Calculated properties

Fe3P6O20 in C2221
functional: r2SCAN+U
⟨q<sub>Bader</sub>⟩(Fe): 2.08 e
⟨q<sub>Bader</sub>⟩(P): 3.89 e
⟨q<sub>Bader</sub>⟩(O): -1.48 e

lanthanum cobalt palladium iodide La<sub>4</sub>CoPdI<sub>2</sub> in P2/m
functional: r2SCAN+rVV10
total DOS at the Fermi energy calculated with SOC: 0.61 per eV per atom

Ba<sub>2</sub>ZnPN in P2<sub>1</sub>/m
functional: r2SCAN + SOC
SOC-induced valence-band spin splitting: 0.00 meV
α (VB spin splitting): 0.00 eV Å
spin-orbit-induced spin splitting in the conduction band: 0.00 meV
conduction-band spin-splitting constant α: 0.00 eV Å

ordered Ga<sub>0.5</sub>Al<sub>1.5</sub>O<sub>3</sub> in P-1
functional: GW (G0W0@r2SCAN)
calculated smallest direct band-gap energy E<sub>g</sub>,dir: 7.24 eV
QP weight at the VBM: 0.80
spectral weight of the quasiparticle peak at the CBM: 0.86
calculated energy gap including spin-orbit interaction: 7.05 eV
calculated SOC-corrected minimum direct gap: 7.24 eV
experimental value: Ga0.5Al1.5O3 (alloy, R-3c): band gap = 7.88 eV (film, XPS energy-loss onset)